Computed values

* Li3SbO3 (R-3): r2SCAN mean atomic volume 12.9 Å³ per atom
* PtGeBr6 (R-3): rev-vdW-DF2 mean atomic volume 30.5 Å³ per atom
* NaSrAgC4 (R3m): r2SCAN mean atomic volume 24.2 Å³ per atom
* 3R-tantalum carbosulfide (R-3m): r²SCAN+rVV10 mean atomic volume 15.8 Å³ per atom
* Ca4CoO5 (C2/m): r²SCAN+U mean atomic volume 12.9 Å³ per atom
* AgB5S8 (P-42m): r2SCAN mean atomic volume 15.2 Å³ per atom
* NaPt4Bi (F-43m): r2SCAN mean atomic volume 18.3 Å³ per atom
* CuCo2S4 (Fd-3m): r2SCAN mean atomic volume 15.0 Å³ per atom; vs experimental value: volume 15.14 Å³/atom (diffraction)